{"formula": "InGaP2", "sg": "P3m1", "case": "-0.75% biaxial strain in the (0001) plane", "xc": "r²SCAN", "cell parameter a [angstrom]": 3.971, "lattice constant c [angstrom]": 6.642, "D_calc [g/cm3]": 4.513, "mean nearest-neighbour distance [angstrom]": 2.406, "smallest first-neighbour distance of indium [angstrom]": 2.492, "maximum first-shell bond length around indium [angstrom]": 2.554}
{"formula": "hexagonal Ba₅Ga₅Sn", "sg": "P-6m2, hexagonal", "xc": "r²SCAN", "cell parameter a [angstrom]": 6.066, "lattice constant c [angstrom]": 10.82, "D_calc [g/cm3]": 5.560, "mean nearest-neighbour distance [angstrom]": 3.123, "expt.": "a = 5.995, c = 10.86 Å (diffraction)"}
{"formula": "Mn2MoN", "sg": "R3m", "xc": "PBEsol", "cell parameter a [angstrom]": 2.649, "lattice constant c [angstrom]": 20.54, "D_calc [g/cm3]": 8.775, "mean nearest-neighbour distance [angstrom]": 2.124, "smallest first-neighbour distance of nitrogen [angstrom]": 1.937, "maximum first-shell bond length around nitrogen [angstrom]": 1.974}
{"formula": "triclinic C₂₂H₁₂N₂O₂S", "sg": "P-1, triclinic", "case": "under 4 GPa", "xc": "rVV10", "cell parameter a [angstrom]": 6.567, "b-axis length [angstrom]": 10.09, "lattice constant c [angstrom]": 10.27, "D_calc [g/cm3]": 1.851, "mean nearest-neighbour distance [angstrom]": 1.204, "smallest first-neighbour distance of oxygen [angstrom]": 1.455, "expt.": "C22H12N2O2S (P-1): a = 7.175, b = 10.612, c = 10.682 Å (173.1 K, X-ray diffraction, on the paper's own axes)"}
{"formula": "Hg2MgSTe2", "sg": "I-4m2", "case": "+1% biaxial strain in the (110) plane", "xc": "HSE06", "cell parameter a [angstrom]": 4.474, "lattice constant c [angstrom]": 19.01, "D_calc [g/cm3]": 6.221, "mean nearest-neighbour distance [angstrom]": 2.706, "smallest first-neighbour distance of sulfur [angstrom]": 2.630, "maximum first-shell bond length around sulfur [angstrom]": 2.630}
{"formula": "hexagonal URu₃B₂", "sg": "P6/mmm, hexagonal", "xc": "PBEsol", "cell parameter a [angstrom]": 5.445, "lattice constant c [angstrom]": 2.940, "D_calc [g/cm3]": 12.38, "mean nearest-neighbour distance [angstrom]": 2.284, "expt.": "a = 5.476, c = 2.96 Å (diffraction)"}
{"formula": "tetragonal SrCu₂O₂", "sg": "I4₁/amd, tetragonal", "xc": "r²SCAN", "cell parameter a [angstrom]": 5.458, "lattice constant c [angstrom]": 9.843, "D_calc [g/cm3]": 5.589, "mean nearest-neighbour distance [angstrom]": 1.964, "smallest first-neighbour distance of strontium [angstrom]": 2.455, "maximum first-shell bond length around strontium [angstrom]": 2.729, "expt.": "a = 5.48 Å (single crystal, X-ray diffraction), density = 5.51 g/cm³ (single crystal, direct density measurement)"}
{"formula": "In2Ga2AsSb3", "sg": "P3m1", "xc": "r²SCAN", "cell parameter a [angstrom]": 4.399, "lattice constant c [angstrom]": 14.56, "D_calc [g/cm3]": 5.505, "mean nearest-neighbour distance [angstrom]": 2.682}
{"formula": "BaSrY2O5", "sg": "P-1", "xc": "r²SCAN", "cell parameter a [angstrom]": 6.471, "b-axis length [angstrom]": 6.523, "lattice constant c [angstrom]": 8.190, "D_calc [g/cm3]": 5.335, "mean nearest-neighbour distance [angstrom]": 2.321, "smallest first-neighbour distance of yttrium [angstrom]": 2.211}
{"formula": "Sb2Si3S9", "sg": "P63/m", "case": "-1% biaxial strain in the (0001) plane", "xc": "r2SCAN+D3(BJ)", "cell parameter a [angstrom]": 8.325, "lattice constant c [angstrom]": 11.79, "D_calc [g/cm3]": 2.892, "mean nearest-neighbour distance [angstrom]": 2.166, "smallest first-neighbour distance of antimony [angstrom]": 2.482, "maximum first-shell bond length around antimony [angstrom]": 2.482}
{"formula": "rhombohedral SnSb₂Te₄", "sg": "R-3m, rhombohedral", "xc": "r2SCAN+rVV10", "cell parameter a [angstrom]": 4.339, "lattice constant c [angstrom]": 42.08, "D_calc [g/cm3]": 6.336, "mean nearest-neighbour distance [angstrom]": 3.062, "smallest first-neighbour distance of antimony [angstrom]": 3.007, "maximum first-shell bond length around antimony [angstrom]": 3.190, "expt.": "a = 4.296, c = 41.546 Å (trigonal, XRD), density = 6.493 g/cm³ (trigonal, calculated from lattice parameters)"}
{"formula": "orthorhombic TiIrSi", "sg": "Pnma, orthorhombic", "xc": "r²SCAN", "cell parameter a [angstrom]": 6.263, "b-axis length [angstrom]": 3.855, "lattice constant c [angstrom]": 7.208, "D_calc [g/cm3]": 10.23, "mean nearest-neighbour distance [angstrom]": 2.483, "smallest first-neighbour distance of titanium [angstrom]": 2.689}
{"formula": "monoclinic ordered Pb₂Bi₂Se₂.₅Te₂.₅", "sg": "Pm, monoclinic", "case": "(001)-plane biaxial strain: +0.8%", "xc": "r2SCAN+rVV10", "cell parameter a [angstrom]": 7.596, "b-axis length [angstrom]": 4.392, "lattice constant c [angstrom]": 17.26, "D_calc [g/cm3]": 7.780, "mean nearest-neighbour distance [angstrom]": 3.027, "smallest first-neighbour distance of bismuth [angstrom]": 2.861}
{"formula": "ZrSnPtS6", "sg": "P3m1", "xc": "r2SCAN+rVV10", "cell parameter a [angstrom]": 3.623, "lattice constant c [angstrom]": 16.99, "D_calc [g/cm3]": 5.136, "mean nearest-neighbour distance [angstrom]": 2.508}
{"formula": "Ba3ZrTi2O9", "sg": "Amm2", "case": "at 3 GPa", "xc": "r²SCAN", "cell parameter a [angstrom]": 4.066, "b-axis length [angstrom]": 5.709, "lattice constant c [angstrom]": 17.12, "D_calc [g/cm3]": 6.207, "mean nearest-neighbour distance [angstrom]": 2.148, "smallest first-neighbour distance of zirconium [angstrom]": 2.033}
{"formula": "tetragonal carbon disulfide", "sg": "P4₂/mnm, tetragonal", "case": "under 6 GPa", "xc": "HSE06+D3", "cell parameter a [angstrom]": 4.653, "lattice constant c [angstrom]": 5.357, "D_calc [g/cm3]": 2.180, "mean nearest-neighbour distance [angstrom]": 1.532, "smallest first-neighbour distance of carbon [angstrom]": 1.532, "maximum first-shell bond length around carbon [angstrom]": 1.532, "expt.": "CS2 (phase not stated) at ambient pressure: density = 1.5539 g/cm³ (157.5 K)"}
{"formula": "monoclinic LiLa₂RuO₆", "sg": "C2/m, monoclinic", "case": "(001)-plane biaxial strain: -1.2%", "xc": "HSE06", "cell parameter a [angstrom]": 9.516, "b-axis length [angstrom]": 5.416, "lattice constant c [angstrom]": 5.612, "D_calc [g/cm3]": 6.741, "mean nearest-neighbour distance [angstrom]": 2.029, "smallest first-neighbour distance of lanthanum [angstrom]": 2.370}
{"formula": "orthorhombic Lu₃Ni₂Cd₂Ga₄", "sg": "Pmmn, orthorhombic", "xc": "PBE", "cell parameter a [angstrom]": 5.669, "b-axis length [angstrom]": 9.004, "lattice constant c [angstrom]": 8.123}
{"formula": "tetragonal calcium titanate", "sg": "I4/mcm, tetragonal", "xc": "HSE06", "cell parameter a [angstrom]": 5.362, "lattice constant c [angstrom]": 7.754, "D_calc [g/cm3]": 4.051, "mean nearest-neighbour distance [angstrom]": 2.039, "smallest first-neighbour distance of oxygen [angstrom]": 1.939, "maximum first-shell bond length around oxygen [angstrom]": 1.942, "expt.": "a = 5.498, c = 7.783 Å (tetragonal, high-temperature phase, between 1498 and 1634 K); CaTiO3 (orthorhombic, Pnma): density = 4.1 g/cm³"}
{"formula": "monoclinic C₂₀H₁₈", "sg": "C2, monoclinic", "case": "under 3 GPa", "xc": "r2SCAN+D3(BJ)", "cell parameter a [angstrom]": 11.35, "b-axis length [angstrom]": 3.881, "lattice constant c [angstrom]": 13.64, "D_calc [g/cm3]": 1.517, "mean nearest-neighbour distance [angstrom]": 1.114, "smallest first-neighbour distance of carbon [angstrom]": 1.080, "expt.": "C20H18 (C2): a = 12.057, b = 4.742, c = 13.08 Å (single crystal, 130 K, single-crystal X-ray diffraction, on the paper's own axes)"}
{"formula": "rhombohedral V₄WC₄N", "sg": "R-3m, rhombohedral", "xc": "r²SCAN", "cell parameter a [angstrom]": 2.957, "lattice constant c [angstrom]": 36.38, "D_calc [g/cm3]": 8.133, "mean nearest-neighbour distance [angstrom]": 2.079}
{"formula": "triclinic C₂₃H₁₁F₅O₂S₂", "sg": "P-1, triclinic", "case": "under 0.5 GPa", "xc": "rVV10", "cell parameter a [angstrom]": 8.040, "b-axis length [angstrom]": 9.743, "lattice constant c [angstrom]": 12.22, "D_calc [g/cm3]": 1.814, "mean nearest-neighbour distance [angstrom]": 1.263, "smallest first-neighbour distance of carbon [angstrom]": 1.082, "expt.": "C23H11F5O2S2 (P-1): a = 8.326, b = 9.951, c = 12.787 Å (293 K, X-ray diffraction, on the paper's own axes)"}
{"formula": "cubic Cs₂PbHgCl₆", "sg": "Fm-3m, cubic", "xc": "HSE06", "cell parameter a [angstrom]": 11.03, "D_calc [g/cm3]": 4.390, "mean nearest-neighbour distance [angstrom]": 2.936, "smallest first-neighbour distance of chlorine [angstrom]": 2.674, "maximum first-shell bond length around chlorine [angstrom]": 2.840}
{"formula": "monoclinic Ba₃Al₂In₄", "sg": "C2/m, monoclinic", "case": "under 6 GPa", "xc": "r²SCAN", "cell parameter a [angstrom]": 11.78, "b-axis length [angstrom]": 4.875, "lattice constant c [angstrom]": 9.302, "D_calc [g/cm3]": 5.993, "mean nearest-neighbour distance [angstrom]": 2.955, "smallest first-neighbour distance of aluminum [angstrom]": 2.697}
{"formula": "orthorhombic ordered HgSe₀.₆Te₀.₄", "sg": "Imm2, orthorhombic", "case": "under 4 GPa", "xc": "r²SCAN", "cell parameter a [angstrom]": 4.389, "b-axis length [angstrom]": 21.88, "lattice constant c [angstrom]": 6.152, "D_calc [g/cm3]": 8.406, "mean nearest-neighbour distance [angstrom]": 2.628, "smallest first-neighbour distance of mercury [angstrom]": 2.582}
{"formula": "B19 WIr", "xc": "r²SCAN", "cell parameter a [angstrom]": 4.452, "b-axis length [angstrom]": 2.769, "lattice constant c [angstrom]": 4.826, "D_calc [g/cm3]": 20.99, "mean nearest-neighbour distance [angstrom]": 2.720, "smallest first-neighbour distance of tungsten [angstrom]": 2.720, "expt.": "a = 4.452, b = 2.76, c = 4.811 Å (diffraction, on the paper's own axes)"}
{"formula": "orthorhombic Au₄In₃Sb", "sg": "Cmmm, orthorhombic", "xc": "r²SCAN", "cell parameter a [angstrom]": 7.722, "b-axis length [angstrom]": 11.37, "lattice constant c [angstrom]": 4.175, "D_calc [g/cm3]": 11.36, "mean nearest-neighbour distance [angstrom]": 2.840}
{"formula": "monoclinic Ni₂AgCu₂Al₅", "sg": "C2/m, monoclinic", "case": "(010)-plane biaxial strain: +2.4%", "xc": "r²SCAN", "cell parameter a [angstrom]": 12.40, "b-axis length [angstrom]": 3.977, "lattice constant c [angstrom]": 6.977, "D_calc [g/cm3]": 5.615, "mean nearest-neighbour distance [angstrom]": 2.480, "smallest first-neighbour distance of nickel [angstrom]": 2.424}
{"formula": "orthorhombic W₄Ru₂CoCu", "sg": "Amm2, orthorhombic", "case": "+1% [001] uniaxial strain", "xc": "r²SCAN", "cell parameter a [angstrom]": 2.740, "b-axis length [angstrom]": 5.379, "lattice constant c [angstrom]": 15.39, "D_calc [g/cm3]": 15.52, "mean nearest-neighbour distance [angstrom]": 2.674, "smallest first-neighbour distance of ruthenium [angstrom]": 2.690}
{"formula": "wurtzite-stannite Ag₂HgSnSe₄", "xc": "r²SCAN", "cell parameter a [angstrom]": 8.474, "b-axis length [angstrom]": 7.499, "lattice constant c [angstrom]": 7.103, "D_calc [g/cm3]": 6.261, "mean nearest-neighbour distance [angstrom]": 2.589, "smallest first-neighbour distance of mercury [angstrom]": 2.654, "expt.": "a = 8.461, b = 7.34, c = 6.99 Å (diffraction, on the paper's own axes), density = 6.523 g/cm³ (orthorhombic, calculated from X-ray data)"}
{"formula": "trigonal La₃YLu₂O₉", "sg": "P3m1, trigonal", "xc": "HSE06", "cell parameter a [angstrom]": 3.773, "lattice constant c [angstrom]": 17.87, "D_calc [g/cm3]": 7.534, "mean nearest-neighbour distance [angstrom]": 2.321}
{"formula": "monoclinic Ga₄Al₂P₃As₃", "sg": "Pm, monoclinic", "case": "+3.6% [100] uniaxial strain", "xc": "r²SCAN", "cell parameter a [angstrom]": 7.057, "b-axis length [angstrom]": 3.900, "lattice constant c [angstrom]": 9.576, "D_calc [g/cm3]": 4.099, "mean nearest-neighbour distance [angstrom]": 2.400, "smallest first-neighbour distance of arsenic [angstrom]": 2.439}